crystal  space group  system  method  theoretical electronic band gap [eV]  experiment
ordered Mo3Mg0.5Cd0.5  P-4m2  2/2 SL  PBEsol  0.00  -
MoPdCo2Ge2  P4mm  -  optB88-vdW  0.00  -
BaCaHg2Ge2  P-3m1  1 + 1 superlattice  LDA  0.00  -
CdTe  P63/mmc  -  PBEsol  0.00  CdTe (F-43m): band gap 1.44 eV
CsKRbAu3As2  R-3m  2/2 SL  OFR2  1.33  -
ordered Sr0.5Ca0.5Ir  Pmc21  -  LDA  0.00  -
BSiGeAs  P-4  2/2 SL  PBEsol  0.00  -
Li2Au2SeS  C2/m  2/2 SL  M05  2.86  -